Relaxed structures from a DFT study of Na on Sb's site in Sb2S3 (Pnma)

They can include metastable forms and reference structures, such as a clean host or a free molecule. Learned potentials proposed many of the starting structures, and made any amorphous part.

A periodic cell (NaS36Sb23, charge -2), relaxed in r2SCAN+rVV10 with forces of up to 0.12 eV/Å left:
60
Lattice="0 0 -11.2231 0 -11.4668 0 -11.522 0 0" pbc="T T T"
Na 0.001 -10.467 -11.007
Sb -9.696 -7 -10.679
Sb -1.835 -6.993 -10.662
Sb -5.756 -6.824 -10.312
S -9.647 -1.449 -10.152
S -5.789 -1.457 -10.141
S -1.935 -1.463 -10.146
S -1.948 -9.124 -9.454
S -9.564 -9.124 -9.45
S -5.759 -9.086 -9.392
Sb -7.714 -2.554 -8.891
Sb -3.862 -2.563 -8.879
Sb -0.023 -2.592 -8.888
S -11.518 -6.213 -8.83
S -7.644 -6.123 -8.698
S -3.855 -6.143 -8.703
S -7.698 -0.527 -7.379
S -3.853 -0.53 -7.38
S -0.012 -0.547 -7.384
Sb -11.507 -8.174 -7.285
Sb -7.686 -8.167 -7.272
Sb -3.811 -8.186 -7.259
S -9.607 -3.446 -6.602
S -5.767 -3.427 -6.614
S -1.922 -3.445 -6.61
S -5.735 -7.161 -5.875
S -9.622 -7.117 -5.943
S -1.874 -7.125 -5.944
Sb -9.622 -1.167 -5.624
Sb -5.778 -1.152 -5.62
Sb -1.934 -1.17 -5.625
Sb -7.673 -4.573 -4.861
Sb -3.84 -4.574 -4.859
Sb -11.514 -4.588 -4.841
S -7.697 -10.032 -4.608
S -3.849 -10.04 -4.604
S -0.014 -10.131 -4.529
S -7.689 -2.289 -3.883
S -3.844 -2.286 -3.889
S -0.005 -2.294 -3.876
Sb -5.777 -8.971 -3.352
Sb -9.629 -9.083 -3.184
Sb -1.918 -9.091 -3.195
S -9.587 -5.184 -3.095
S -5.754 -5.174 -3.1
S -1.925 -5.182 -3.096
S -5.76 -10.966 -1.77
S -9.539 -11.069 -1.726
S -1.987 -11.066 -1.72
Sb -9.575 -3.133 -1.597
Sb -5.743 -3.145 -1.574
Sb -1.914 -3.138 -1.59
S -7.703 -8.063 -1.07
S -3.821 -8.063 -1.053
S -11.519 -7.911 -1.042
S -7.658 -4.254 -0.336
S -3.826 -4.261 -0.332
S -11.502 -4.211 -0.323
Sb -7.743 -10.308 -0.063
Sb -3.781 -10.31 -0.053

A periodic cell (NaS36Sb23), relaxed in r2SCAN+rVV10 with forces of up to 0.10 eV/Å left:
60
Lattice="0 0 -11.2231 0 -11.4668 0 -11.522 0 0" pbc="T T T"
Sb -3.695 -10.12 -11.075
Na -11.34 -10.763 -10.531
Sb -5.805 -6.913 -10.536
Sb -1.981 -6.885 -10.47
Sb -9.617 -6.964 -10.251
S -9.639 -1.552 -10.207
S -1.908 -1.46 -10.221
S -5.783 -1.446 -10.215
S -5.737 -9.121 -9.431
S -1.961 -9.113 -9.387
S -9.578 -9.164 -9.228
Sb -7.674 -2.559 -8.927
Sb -0.031 -2.634 -8.902
Sb -3.846 -2.531 -8.941
S -7.77 -6.207 -8.704
S -3.817 -6.174 -8.736
S -0.014 -6.226 -8.622
S -0.002 -0.566 -7.447
S -7.699 -0.531 -7.422
S -3.854 -0.514 -7.434
Sb -3.893 -8.251 -7.294
Sb -11.42 -8.297 -7.207
Sb -7.674 -8.286 -7.137
S -9.6 -3.44 -6.655
S -5.758 -3.428 -6.654
S -1.929 -3.447 -6.674
S -5.746 -7.078 -5.971
S -9.588 -7.203 -5.88
S -1.934 -7.188 -5.927
Sb -9.597 -1.179 -5.667
Sb -5.772 -1.155 -5.663
Sb -1.936 -1.188 -5.681
Sb -11.496 -4.558 -4.882
Sb -7.658 -4.558 -4.881
Sb -3.846 -4.537 -4.895
S -3.903 -10.082 -4.634
S -7.718 -9.978 -4.604
S -0.088 -10.043 -4.56
S -7.691 -2.282 -3.911
S -3.849 -2.255 -3.924
S -0.003 -2.284 -3.921
Sb -1.999 -8.679 -3.668
Sb -5.795 -8.953 -3.367
Sb -9.715 -9.058 -3.124
S -9.597 -5.208 -3.147
S -5.745 -5.183 -3.139
S -1.921 -5.177 -3.145
S -9.515 -11.098 -1.765
S -5.708 -10.934 -1.803
Sb -9.594 -3.191 -1.607
Sb -5.748 -3.173 -1.597
Sb -1.886 -3.19 -1.589
S -1.501 -10.263 -1.465
S -0.39 -8.528 -1.179
S -7.693 -8.053 -0.988
S -3.879 -7.892 -0.91
S -11.507 -4.34 -0.368
S -7.661 -4.303 -0.368
S -3.811 -4.292 -0.348
Sb -7.646 -10.397 -0.203

A periodic cell (NaS36Sb23, charge -2), relaxed in r2SCAN+rVV10:
60
Lattice="0 0 -11.2231 0 -11.4668 0 -11.522 0 0" pbc="T T T"
Sb -5.758 -6.956 -10.501
Sb -9.685 -6.859 -10.379
Sb -1.829 -6.856 -10.381
S -9.623 -1.439 -10.175
S -1.95 -1.441 -10.172
S -5.784 -1.452 -10.15
S -9.619 -9.168 -9.509
S -5.765 -9.2 -9.532
S -1.913 -9.167 -9.506
Sb -0.021 -2.565 -8.954
Sb -7.697 -2.571 -8.91
Sb -3.867 -2.575 -8.912
S -7.693 -6.235 -8.705
S -3.837 -6.233 -8.717
S -0.006 -6.231 -8.746
S -3.837 -0.552 -7.392
S -0.009 -0.553 -7.393
S -7.708 -0.549 -7.391
Na -11.521 -8.51 -7.111
Sb -7.687 -8.195 -7.066
Sb -3.824 -8.188 -7.067
S -5.767 -3.447 -6.667
S -9.612 -3.469 -6.611
S -1.911 -3.47 -6.614
S -5.753 -7.116 -5.869
S -9.415 -7.131 -5.753
S -2.095 -7.122 -5.757
Sb -9.598 -1.184 -5.636
Sb -5.771 -1.213 -5.632
Sb -1.947 -1.186 -5.643
Sb -11.516 -4.585 -4.881
Sb -7.713 -4.62 -4.873
Sb -3.798 -4.624 -4.869
S -0.011 -10.012 -4.656
S -7.702 -10.073 -4.564
S -3.852 -10.077 -4.564
S -7.673 -2.295 -3.895
S -3.856 -2.297 -3.897
S -0.004 -2.312 -3.886
Sb -9.608 -8.901 -3.395
Sb -1.941 -8.909 -3.396
Sb -5.778 -8.989 -3.19
S -9.592 -5.165 -3.101
S -5.753 -5.233 -3.088
S -1.919 -5.166 -3.102
S -5.768 -11.022 -1.761
S -9.625 -10.936 -1.798
S -1.913 -10.939 -1.795
Sb -5.744 -3.196 -1.624
Sb -9.56 -3.111 -1.612
Sb -1.923 -3.112 -1.614
S -7.659 -8.057 -1.079
S -3.879 -8.054 -1.075
S -0.004 -7.979 -1.022
S -11.501 -4.203 -0.378
S -7.668 -4.262 -0.337
S -3.812 -4.259 -0.336
Sb -0.009 -10.243 -0.051
Sb -7.732 -10.278 -0.021
Sb -3.805 -10.274 -0.009

A periodic cell (NaS36Sb23), relaxed in r2SCAN+rVV10 with forces of up to 0.16 eV/Å left:
60
Lattice="0 0 -11.2231 0 -11.4668 0 -11.522 0 0" pbc="T T T"
Sb -3.853 -10.257 -11.178
Sb -9.501 -7.09 -10.481
Sb -5.802 -6.907 -10.511
Sb -1.968 -6.883 -10.336
S -9.621 -1.446 -10.157
S -5.793 -1.429 -10.163
S -1.937 -1.425 -10.172
S -9.649 -9.29 -9.47
S -5.735 -9.186 -9.54
S -1.947 -9.192 -9.473
Sb -7.693 -2.546 -8.885
Sb -3.857 -2.498 -8.88
Sb -0.036 -2.524 -8.891
S -3.962 -6.224 -8.802
S -7.669 -6.305 -8.743
S -0.674 -6.226 -8.121
S -7.696 -0.538 -7.361
S -3.852 -0.489 -7.36
Sb -3.8 -8.253 -7.324
S -0.004 -0.511 -7.347
Na -11.338 -8.912 -7.206
Sb -7.615 -8.281 -7.055
S -9.603 -3.44 -6.602
S -5.754 -3.422 -6.622
S -1.925 -3.371 -6.595
S -1.674 -6.977 -6.459
S -5.658 -7.129 -5.947
S -9.403 -7.21 -5.824
Sb -9.595 -1.187 -5.574
Sb -5.79 -1.173 -5.608
Sb -1.935 -1.126 -5.589
Sb -7.729 -4.588 -4.862
Sb -3.856 -4.53 -4.872
Sb -0.007 -4.545 -4.861
S -7.635 -10.053 -4.604
S -11.499 -9.976 -4.59
S -3.806 -9.879 -4.601
S -7.69 -2.293 -3.857
S -0.011 -2.283 -3.864
S -3.849 -2.279 -3.844
Sb -9.573 -8.803 -3.522
Sb -5.722 -8.871 -3.375
Sb -1.833 -8.906 -3.139
S -9.608 -5.191 -3.105
S -5.753 -5.203 -3.111
S -1.91 -5.232 -3.129
S -1.923 -10.97 -1.815
S -9.571 -10.944 -1.829
S -5.795 -10.868 -1.787
Sb -5.754 -3.202 -1.592
Sb -1.893 -3.242 -1.557
Sb -9.598 -3.181 -1.546
S -0.003 -8.07 -1.074
S -3.801 -8.022 -1.036
S -7.81 -7.988 -0.924
S -11.495 -4.324 -0.279
S -7.676 -4.304 -0.31
S -3.825 -4.302 -0.313
Sb -7.731 -10.384 -0.093
Sb -11.462 -10.335 -0.105

A periodic cell (NaS36Sb23, charge +2), relaxed in r2SCAN+rVV10 with forces of up to 0.10 eV/Å left:
60
Lattice="0 0 -11.2231 0 -11.4668 0 -11.522 0 0" pbc="T T T"
Sb -9.484 -6.719 -10.745
Sb -1.921 -6.876 -10.514
Sb -5.642 -6.761 -10.376
S -9.59 -1.394 -10.12
S -5.755 -1.401 -10.131
S -1.901 -1.388 -10.125
S -1.873 -9.176 -9.565
S -5.841 -9.021 -9.28
S -9.708 -8.886 -9.306
Sb -11.485 -2.545 -8.925
Sb -7.665 -2.503 -8.85
Sb -3.832 -2.49 -8.879
S -11.409 -6.162 -8.73
S -3.714 -6.186 -8.676
S -7.68 -6.071 -8.726
S -10.625 -7.772 -7.761
Sb -7.476 -8.203 -7.507
S -11.47 -0.602 -7.295
S -7.631 -0.486 -7.315
S -3.783 -0.538 -7.287
Sb -3.783 -8.179 -7.085
Na -0.937 -9.588 -6.983
S -9.545 -3.428 -6.576
S -5.718 -3.443 -6.554
S -1.873 -3.511 -6.526
S -5.723 -7.153 -5.949
S -1.965 -7.2 -5.761
Sb -9.523 -1.179 -5.577
Sb -5.719 -1.172 -5.587
Sb -1.872 -1.281 -5.491
Sb -11.463 -4.605 -4.803
Sb -7.579 -4.561 -4.817
Sb -3.745 -4.592 -4.804
S -7.719 -9.916 -4.613
S -3.873 -10.038 -4.521
S -0.048 -10.015 -4.434
S -11.467 -2.348 -3.811
S -7.64 -2.317 -3.816
S -3.794 -2.32 -3.774
Sb -1.973 -8.678 -3.516
Sb -5.811 -8.841 -3.437
Sb -9.617 -8.924 -3.211
S -5.725 -5.239 -3.05
S -9.536 -5.233 -3.039
S -1.846 -5.213 -3.048
S -9.54 -10.979 -1.829
S -5.778 -10.902 -1.803
S -1.963 -10.873 -1.716
Sb -9.538 -3.193 -1.556
Sb -5.706 -3.213 -1.57
Sb -1.864 -3.171 -1.562
S -11.456 -7.989 -1.019
S -7.687 -7.988 -0.957
S -3.896 -7.968 -0.869
S -3.781 -4.271 -0.277
Sb -7.637 -10.36 -0.206
S -11.454 -4.261 -0.243
S -7.642 -4.265 -0.245
Sb -3.758 -10.31 -0.038
Sb -0.117 -10.274 -0.029

A periodic cell (NaS36Sb23, charge -1, atomic moments summing to 0.7 μB), relaxed in r2SCAN+rVV10:
60
Lattice="0 0 -11.2231 0 -11.4668 0 -11.522 0 0" pbc="T T T"
Sb -5.775 -6.966 -10.471
Sb -9.703 -6.877 -10.353
Sb -1.866 -6.885 -10.354
S -9.622 -1.422 -10.186
S -5.784 -1.438 -10.163
S -1.948 -1.425 -10.185
S -9.627 -9.18 -9.509
S -5.776 -9.213 -9.525
S -1.921 -9.189 -9.504
Sb -0.018 -2.542 -8.962
Sb -7.697 -2.552 -8.918
Sb -3.866 -2.557 -8.923
S -7.716 -6.245 -8.692
S -3.836 -6.245 -8.695
S -0.026 -6.247 -8.723
S -7.707 -0.538 -7.395
S -3.834 -0.542 -7.397
S -0.007 -0.536 -7.399
Na -0.017 -8.587 -7.154
Sb -7.703 -8.24 -7.059
Sb -3.839 -8.242 -7.054
S -5.766 -3.436 -6.676
S -9.611 -3.455 -6.622
S -1.909 -3.456 -6.623
S -5.769 -7.124 -5.887
S -9.456 -7.157 -5.778
S -2.093 -7.142 -5.783
Sb -9.601 -1.18 -5.642
Sb -5.773 -1.205 -5.64
Sb -1.945 -1.18 -5.65
Sb -11.512 -4.571 -4.888
Sb -7.705 -4.597 -4.884
Sb -3.801 -4.599 -4.879
S -7.685 -10.05 -4.569
S -3.854 -10.057 -4.566
S -0.002 -10.005 -4.644
S -7.668 -2.288 -3.898
S -3.854 -2.288 -3.9
S 0.001 -2.306 -3.887
Sb -9.593 -8.87 -3.427
Sb -1.924 -8.879 -3.434
Sb -5.766 -8.966 -3.204
S -9.584 -5.164 -3.117
S -5.75 -5.222 -3.107
S -1.918 -5.164 -3.119
S -5.776 -10.993 -1.769
S -9.624 -10.901 -1.818
S -1.927 -10.899 -1.808
Sb -5.737 -3.198 -1.628
Sb -9.56 -3.119 -1.624
Sb -1.913 -3.117 -1.627
S -7.668 -8.021 -1.069
S -3.882 -8.022 -1.045
S -0.018 -7.959 -1.026
S -11.496 -4.21 -0.388
S -7.662 -4.263 -0.344
S -3.801 -4.261 -0.344
Sb -0.015 -10.246 -0.078
Sb -7.74 -10.271 -0.032
Sb -3.814 -10.275 -0.008

A periodic cell (NaS36Sb23, charge +1, atomic moments summing to 0.7 μB), relaxed in r2SCAN+rVV10:
60
Lattice="0 0 -11.2231 0 -11.4668 0 -11.522 0 0" pbc="T T T"
Sb -3.806 -10.284 -11.186
Sb -9.448 -7.038 -10.593
Sb -5.769 -6.872 -10.455
Sb -1.99 -6.985 -10.425
S -9.621 -1.432 -10.157
S -5.793 -1.43 -10.169
S -1.945 -1.417 -10.17
S -9.643 -9.23 -9.543
S -5.745 -9.176 -9.526
S -1.89 -9.227 -9.439
Sb -7.692 -2.537 -8.887
Sb -3.86 -2.511 -8.892
Sb -0.029 -2.507 -8.903
S -3.914 -6.263 -8.77
S -7.69 -6.293 -8.744
S -0.772 -6.278 -7.819
Sb -3.896 -8.373 -7.372
S -3.857 -0.508 -7.354
Na -11.34 -9.026 -7.26
S -7.697 -0.548 -7.347
S -0.003 -0.522 -7.337
Sb -7.67 -8.305 -7.12
S -9.606 -3.45 -6.581
S -5.749 -3.448 -6.612
S -1.923 -3.379 -6.589
S -1.804 -7.038 -6.292
S -5.697 -7.189 -5.984
S -9.465 -7.239 -5.867
Sb -9.601 -1.198 -5.56
Sb -5.786 -1.191 -5.606
Sb -1.949 -1.138 -5.579
Sb -7.707 -4.583 -4.862
Sb -3.842 -4.542 -4.851
Sb -11.51 -4.532 -4.821
S -7.622 -10.037 -4.609
S -11.519 -9.948 -4.59
S -3.793 -9.9 -4.639
S -7.689 -2.306 -3.851
S -3.844 -2.291 -3.851
S -0.012 -2.276 -3.834
Sb -9.565 -8.744 -3.578
Sb -5.708 -8.835 -3.476
Sb -1.835 -8.904 -3.15
S -9.601 -5.196 -3.093
S -5.741 -5.223 -3.111
S -1.92 -5.229 -3.102
S -9.548 -10.914 -1.866
S -1.94 -10.962 -1.816
S -5.726 -10.814 -1.804
Sb -5.748 -3.226 -1.575
Sb -9.605 -3.179 -1.542
Sb -1.901 -3.235 -1.543
S -0.008 -8.059 -1.102
S -7.741 -7.969 -0.973
S -3.734 -7.975 -0.942
S -11.504 -4.316 -0.275
S -7.678 -4.313 -0.304
S -3.821 -4.322 -0.285
Sb -7.69 -10.37 -0.16
Sb -11.405 -10.329 -0.126

A periodic cell (NaS36Sb23, charge +2), relaxed in r2SCAN+rVV10 with forces of up to 0.13 eV/Å left:
60
Lattice="0 0 -11.2231 0 -11.4668 0 -11.522 0 0" pbc="T T T"
Sb -11.422 -10.268 -11.159
Sb -5.646 -6.932 -10.592
Sb -1.711 -6.85 -10.47
Sb -9.623 -6.876 -10.406
S -9.601 -1.452 -10.208
S -1.962 -1.445 -10.168
S -5.769 -1.499 -10.125
S -9.512 -9.222 -9.551
S -1.834 -9.207 -9.585
S -5.733 -9.111 -9.279
Sb -0.006 -2.569 -8.971
Sb -7.699 -2.584 -8.92
Sb -3.847 -2.614 -8.929
S -11.46 -6.346 -8.774
S -3.665 -6.219 -8.794
S -7.707 -6.179 -8.683
Sb -7.364 -8.288 -7.5
Na -11.409 -8.96 -7.431
Sb -3.655 -8.264 -7.396
S -7.741 -0.58 -7.384
S -3.818 -0.623 -7.358
S -0.004 -0.545 -7.392
S -5.795 -3.451 -6.604
S -9.739 -3.507 -6.494
S -1.789 -3.533 -6.46
S -5.554 -7.287 -6.069
S -2.058 -7.025 -5.566
Sb -5.785 -1.186 -5.575
Sb -9.611 -1.132 -5.633
Sb -1.956 -1.138 -5.598
S -0.067 -6.736 -5.449
Sb -7.632 -4.584 -4.878
Sb -3.854 -4.528 -4.831
Sb -11.516 -4.301 -4.684
S -3.746 -10.069 -4.633
S -11.481 -9.977 -4.604
S -7.713 -9.941 -4.64
S -7.678 -2.321 -3.902
S -3.872 -2.237 -3.883
S -0.006 -2.082 -3.689
Sb -5.733 -8.983 -3.351
Sb -1.907 -8.968 -3.318
Sb -9.567 -8.926 -3.241
S -9.668 -5.16 -3.142
S -5.782 -5.234 -3.101
S -1.871 -5.072 -3.098
S -5.701 -11.056 -1.901
S -9.521 -10.986 -1.826
S -1.88 -11.013 -1.786
Sb -5.769 -3.206 -1.575
Sb -9.563 -3.12 -1.533
Sb -1.912 -3.051 -1.533
S -11.421 -8.074 -1.051
S -7.533 -8.085 -1.079
S -3.899 -8.072 -0.992
S -7.675 -4.329 -0.322
S -3.824 -4.294 -0.339
S -11.509 -4.193 -0.32
Sb -7.636 -10.371 -0.192
Sb -3.708 -10.39 -0.167

A periodic cell (NaS36Sb23, charge +1, atomic moments summing to 0.7 μB), relaxed in r2SCAN+rVV10 with forces of up to 0.16 eV/Å left:
60
Lattice="0 0 -11.2231 0 -11.4668 0 -11.522 0 0" pbc="T T T"
Sb -7.71 -10.343 -11.203
Sb -3.874 -10.338 -11.183
Sb -2.081 -7.059 -10.641
Sb -9.447 -7.047 -10.628
Sb -5.759 -6.873 -10.336
S -9.656 -1.548 -10.156
S -5.787 -1.477 -10.168
S -1.911 -1.505 -10.131
S -0.093 -4.792 -9.682
S -9.691 -9.176 -9.478
S -5.768 -9.197 -9.515
S -1.847 -9.189 -9.475
Sb -7.697 -2.604 -8.894
Sb -3.868 -2.614 -8.925
S -7.689 -6.265 -8.724
S -3.832 -6.268 -8.74
Sb -0.023 -2.329 -8.678
S -7.698 -0.555 -7.387
S -3.862 -0.569 -7.387
S 0.001 -0.298 -7.206
Na 0.001 -8.655 -7.12
Sb -7.714 -8.241 -7.072
Sb -3.791 -8.241 -7.07
S -5.781 -3.482 -6.599
S -9.639 -3.398 -6.621
S -1.878 -3.401 -6.646
S -5.752 -7.154 -5.879
S -9.476 -7.156 -5.838
S -2.037 -7.143 -5.84
Sb -5.772 -1.173 -5.75
Sb -9.603 -1.157 -5.532
Sb -1.965 -1.173 -5.534
Sb -3.8 -4.672 -4.857
Sb -11.502 -4.597 -4.903
Sb -7.697 -4.656 -4.848
S -7.664 -10.077 -4.593
S -3.886 -10.088 -4.586
S -0.005 -10.015 -4.577
S -0.008 -2.316 -3.884
S -7.73 -2.364 -3.773
S -3.791 -2.36 -3.814
Sb -5.774 -8.969 -3.397
Sb -9.613 -8.9 -3.379
Sb -1.933 -8.921 -3.362
S -5.736 -5.255 -3.115
S -9.621 -5.229 -3.099
S -1.9 -5.228 -3.112
S -9.558 -10.955 -1.8
S -1.985 -10.963 -1.791
S -5.778 -10.901 -1.715
Sb -9.428 -3.138 -1.707
Sb -2.034 -3.149 -1.701
Sb -5.726 -3.206 -1.623
S -0.005 -8.082 -1.123
S -7.719 -8.032 -0.976
S -3.829 -8.036 -0.983
S -11.519 -4.501 -0.444
S -7.638 -4.284 -0.364
S -3.817 -4.289 -0.334
Sb -0.025 -10.336 -0.093

A periodic cell (NaS36Sb23, charge +1, atomic moments summing to 0.6 μB), relaxed in r2SCAN+rVV10 with forces of up to 0.19 eV/Å left:
60
Lattice="0 0 -11.2231 0 -11.4668 0 -11.522 0 0" pbc="T T T"
Sb -7.71 -10.272 -11.18
Sb -2.027 -7.051 -10.548
Sb -9.5 -6.951 -10.443
Sb -5.703 -6.846 -10.425
S -9.653 -1.41 -10.135
S -5.798 -1.422 -10.135
S -1.969 -1.435 -10.121
S -1.867 -9.238 -9.475
S -5.803 -9.147 -9.476
S -9.604 -9.185 -9.436
Sb -7.722 -2.497 -8.851
Sb -3.892 -2.541 -8.86
Sb -0.025 -2.523 -8.892
S -3.816 -6.272 -8.713
S -7.598 -6.218 -8.746
S -10.824 -6.288 -7.877
Sb -7.599 -8.325 -7.386
Na -0.11 -9.128 -7.289
S -7.714 -0.487 -7.327
S -3.881 -0.546 -7.326
S -0.042 -0.539 -7.311
Sb -3.828 -8.286 -7.112
S -9.62 -3.384 -6.56
S -5.81 -3.44 -6.569
S -1.948 -3.455 -6.549
S -9.784 -7.019 -6.339
S -5.803 -7.179 -5.964
S -2.04 -7.224 -5.848
Sb -5.803 -1.171 -5.586
Sb -9.636 -1.149 -5.55
Sb -1.988 -1.199 -5.545
Sb -7.689 -4.556 -4.816
Sb -3.823 -4.582 -4.822
Sb -0.013 -4.543 -4.791
S -3.914 -10.047 -4.596
S -7.756 -9.874 -4.597
S -0.018 -9.946 -4.586
S -7.713 -2.302 -3.818
S -3.87 -2.302 -3.818
S -0.024 -2.277 -3.81
Sb -1.976 -8.718 -3.625
Sb -5.816 -8.84 -3.449
Sb -9.697 -8.897 -3.141
S -5.798 -5.211 -3.067
S -1.923 -5.19 -3.059
S -9.62 -5.22 -3.05
S -9.586 -10.957 -1.804
S -1.972 -10.91 -1.814
S -5.769 -10.798 -1.762
Sb -9.61 -3.216 -1.506
Sb -5.768 -3.208 -1.542
Sb -1.923 -3.172 -1.507
S -7.767 -7.976 -0.952
S -0.001 -8.042 -1.043
S -3.76 -7.948 -0.915
S -3.833 -4.304 -0.269
S -7.681 -4.29 -0.247
S -0.007 -4.297 -0.241
Sb -3.797 -10.369 -0.111
Sb -0.104 -10.33 -0.107

A periodic cell (NaS72Sb47, charge -1, atomic moments summing to 0.7 μB), relaxed in r2SCAN+rVV10:
120
Lattice="0 11.4668 -11.2231 0 -11.4668 -11.2231 -11.522 0 -11.2231" pbc="T T T"
Sb -9.594 -1.145 -28.075
S -7.643 1.428 -26.989
S -7.675 -2.264 -26.316
Sb -9.58 2.646 -25.913
S -9.604 -5.175 -25.545
S -9.598 6.279 -25.526
S -9.605 0.573 -24.275
S -5.769 0.505 -24.201
Sb -5.78 -3.172 -24.02
Sb -9.609 -3.145 -24.025
S -7.662 3.485 -23.47
S -7.7 -4.26 -22.75
S -7.676 7.201 -22.762
Sb -7.713 1.198 -22.502
Sb -3.835 1.2 -22.41
Sb -5.719 4.538 -21.672
Sb -9.6 4.577 -21.719
Sb -9.69 -6.861 -21.492
S -9.609 -1.424 -21.392
S -5.776 -1.425 -21.373
S -1.931 -1.422 -21.38
S -9.592 10.045 -21.38
S -9.609 2.325 -20.734
S -5.78 2.281 -20.719
S -9.615 -9.179 -20.649
S -1.921 2.28 -20.644
Sb -7.686 -2.534 -20.133
Sb -3.849 -2.53 -20.107
Sb -7.669 8.94 -20.105
Sb -11.519 8.958 -20.133
S -3.861 -6.233 -19.956
S -7.717 -6.249 -19.855
S -7.675 5.232 -19.95
S -3.825 5.212 -19.851
S -7.708 -0.517 -18.597
S -3.853 -0.502 -18.602
S 0 -0.483 -18.6
S -7.674 10.968 -18.601
Na 0 2.799 -18.376
Sb -7.718 3.228 -18.416
Sb -7.642 -8.263 -18.232
Sb -3.885 3.197 -18.23
S -5.764 -3.422 -17.851
S -9.616 -3.456 -17.818
S -1.921 -3.405 -17.842
S -5.764 8.043 -17.847
S -9.602 8.061 -17.841
S -1.906 -7.142 -17.165
S -9.628 4.326 -17.162
S -5.665 -7.137 -17.103
S -5.864 4.332 -17.102
S -9.423 -7.19 -16.97
S -2.107 4.275 -16.974
Sb -5.782 -1.169 -16.851
Sb -1.934 -1.145 -16.853
Sb -9.607 -1.175 -16.84
Sb -5.745 10.297 -16.848
Sb -7.72 -4.587 -16.064
Sb -3.853 -4.543 -16.074
Sb -0.002 -4.536 -16.065
Sb -7.67 6.928 -16.065
Sb -3.81 6.879 -16.056
S -3.819 -10.018 -15.758
S -7.72 1.447 -15.753
S -3.889 1.423 -15.761
S -0.008 1.489 -15.836
S -7.68 -2.29 -15.083
S -3.85 -2.269 -15.099
S -0.002 -2.265 -15.091
S -3.848 9.177 -15.079
Sb -1.958 2.64 -14.681
Sb -1.909 -8.94 -14.471
Sb -9.63 2.527 -14.468
Sb -5.711 -8.929 -14.448
Sb -5.827 2.534 -14.443
S -5.74 -5.206 -14.31
S -1.92 -5.179 -14.326
S -5.785 6.263 -14.299
S -1.929 6.278 -14.299
S -5.769 0.506 -12.971
S -1.927 0.571 -13.047
S -1.915 -10.929 -12.95
S -9.625 0.537 -12.946
Sb -5.761 -3.18 -12.807
Sb -1.93 -3.151 -12.803
Sb -9.594 -3.147 -12.801
Sb -1.944 8.321 -12.799
S -0.007 3.509 -12.271
S -3.854 -8.028 -12.232
S -0.012 -7.989 -12.175
S -7.683 3.435 -12.234
S -3.878 3.482 -12.243
S -0.004 -4.244 -11.56
S -3.833 -4.267 -11.533
S -3.855 7.207 -11.533
S -0.004 7.231 -11.54
Sb -0.005 1.196 -11.387
Sb -3.828 1.199 -11.27
Sb -0.01 -10.233 -11.153
Sb -7.71 1.201 -11.184
Sb -5.817 4.543 -10.457
Sb -1.932 4.577 -10.5
Sb -1.849 -6.867 -10.26
S -5.747 -1.428 -10.154
S -1.918 -1.425 -10.174
S -5.754 2.286 -9.497
S -1.923 2.326 -9.512
Sb -3.833 -2.531 -8.912
Sb 0 -2.538 -8.921
S -0.006 5.244 -8.745
S -0.008 -6.247 -8.628
S -3.821 -0.517 -7.373
S -0.006 -0.532 -7.37
Sb -3.81 3.228 -7.201
Sb -0.003 3.228 -7.228
S -1.918 -3.457 -6.591
Sb -1.923 -1.177 -5.613
Sb -0.004 -4.574 -4.865
S -0.006 1.436 -4.546
S -0.003 -2.313 -3.862
